Calculated properties

formula, symmetry, case, theory, remark, result, lab value
α-trizinc diphosphide, -, -, CAM-B3LYP+SOC, -, theoretical widest gap near the Fermi level 3.683 eV; theoretical gap between filled and empty levels 3.683 eV, band gap = 1.5 eV
trigonal SnPt2S4Se2, P3m1, "neutral selenium on the tin site, 36-atom cell", DFT-LDA, -, theoretical widest gap near the Fermi level 0.479 eV; theoretical gap between filled and empty levels 0.479 eV, -
orthorhombic Cd4Hg2S3Se3, Pmm2, "iodine-for-selenium substitution (site 1 of 3), 1 in 6", r2SCAN meta-GGA, -, theoretical widest gap near the Fermi level 0.510 eV; theoretical gap between filled and empty levels 0.000 eV, -
orthorhombic ZnGeN2, Pna21, "Si substituting for N (site 1 of 2), 1 in 16", PBEsol+D3(BJ), -, theoretical widest gap near the Fermi level 0.302 eV; theoretical gap between filled and empty levels 0.302 eV, undoped ZnGeN2 (Pna21): band gap = 3.2 eV
wolframite-type indium orthovanadate, -, "copper-for-vanadium substitution, 1 in 4", PBE0, doubtful, theoretical widest gap near the Fermi level 2.210 eV, -
monoclinic Ga3Al2N4P, Cm, -, DFT (PBEsol), -, theoretical widest gap near the Fermi level 0.310 eV; theoretical gap between filled and empty levels 0.310 eV, -
Ca2CrTaO6, C2/m, -, HSE06 hybrid DFT, not the ground state, theoretical widest gap near the Fermi level 3.844 eV; theoretical gap between filled and empty levels 3.844 eV; largest spin moment on one atom 2.817 μB, -
monoclinic NaBaBO3, C2/m, "neutral missing sodium atom (site 2 of 2), 48-atom cell", rMS-RPBEl, -, theoretical widest gap near the Fermi level 4.515 eV; theoretical gap between filled and empty levels 0.000 eV, -
trigonal Sn2Ge2S3Se5, P3m1, "indium-for-tin substitution (next to 6 Se), 1 in 6", HSE06+D3(BJ), -, theoretical widest gap near the Fermi level 0.200 eV; theoretical gap between filled and empty levels 0.000 eV, -
tetragonal MgAg2GeS4, I-4, "phosphorus-for-sulfur substitution, 1 in 16", HSEsol, -, theoretical widest gap near the Fermi level 1.139 eV; theoretical gap between filled and empty levels 0.954 eV; net spin moment of the cell 1 μB; largest spin moment on one atom 0.323 μB, -
orthorhombic SrCO3 (strontium carbonate), Imm2, "boron-for-carbon substitution, 1 in 8", DD-PBE0, doubtful, theoretical widest gap near the Fermi level 4.201 eV, -
orthorhombic nickel titanium oxide NiTi2O5, Cmcm, "neutral missing oxygen atom (next to 2 Ni and 2 Ti), 48-atom cell", DFT (PBEsol), -, theoretical widest gap near the Fermi level 0.274 eV; theoretical gap between filled and empty levels 0.000 eV, -
cubic silver vanadium selenide Ag3VSe4, P-43m, "neutral missing silver atom, 32-atom cell", HSE06 hybrid DFT, -, theoretical widest gap near the Fermi level 1.431 eV; theoretical gap between filled and empty levels 0.000 eV, -
GeBi4Te7, P-3m1, -, DFT-LDA, -, theoretical widest gap near the Fermi level 0.477 eV; theoretical gap between filled and empty levels 0.477 eV, "band gap = 0.21 eV (powder, temperature dependence of resistivity in the intrinsic region)"
chalcopyrite zinc germanium diphosphide, -, "rhodium-for-zinc substitution, 10% Rh", DFT-LDA, -, theoretical widest gap near the Fermi level 0.355 eV; theoretical gap between filled and empty levels 0.000 eV, "undoped ZnGeP2 (chalcopyrite, I-42d): band gap = 2.2 eV (298 K)"
tetragonal indium aluminum nitride In2Al3N5, I-4m2, "carbon-for-nitrogen substitution (site 3 of 3), 1 in 25", B3PW91, -, theoretical widest gap near the Fermi level 1.914 eV; theoretical gap between filled and empty levels 1.914 eV; net spin moment of the cell 1 μB; largest spin moment on one atom 0.296 μB, -
monoclinic Sr2Bi2O2Te3, C2/m, "neutral bismuth on the strontium site, 27-atom cell", HSE06 hybrid DFT, -, theoretical widest gap near the Fermi level 1.195 eV; theoretical gap between filled and empty levels 0.000 eV, -
rhombohedral RbCrC2O6, R-3, "silicon-for-carbon substitution, 1 in 8", DFT (PBEsol), -, theoretical widest gap near the Fermi level 1.563 eV; theoretical gap between filled and empty levels 1.563 eV, -
monoclinic sodium thallium sulfide NaTlS3, Cm, -, HSE06 hybrid DFT, -, theoretical widest gap near the Fermi level 1.941 eV; theoretical gap between filled and empty levels 1.941 eV, -
InGaTe2, -, sheet, HISS, -, theoretical widest gap near the Fermi level 2.305 eV; theoretical gap between filled and empty levels 2.305 eV, -
monoclinic ZrGeO4 (zirconium orthogermanate), C2/c, "tantalum-for-zirconium substitution, 1 in 4", DFT-LDA, -, theoretical widest gap near the Fermi level 3.475 eV; theoretical gap between filled and empty levels 0.000 eV, -
trigonal barium hafnium titanium oxide Ba3HfTi2O9, P-3m1, "nickel-for-titanium substitution, 1 in 4", HISS, -, theoretical widest gap near the Fermi level 3.227 eV; theoretical gap between filled and empty levels 3.227 eV, -
rhombohedral potassium sodium gold phosphide KNa2Au3P2, R-3m, -, MGGAC, -, theoretical widest gap near the Fermi level 0.660 eV; theoretical gap between filled and empty levels 0.660 eV, -
chalcopyrite silver indium disulfide, -, "silicon-for-indium substitution, 1 in 8", TM, -, theoretical widest gap near the Fermi level 0.750 eV; theoretical gap between filled and empty levels 0.000 eV, "undoped AgInS2 (chalcopyrite, I-42d): band gap = 1.9 eV (298 K, low-temperature form)"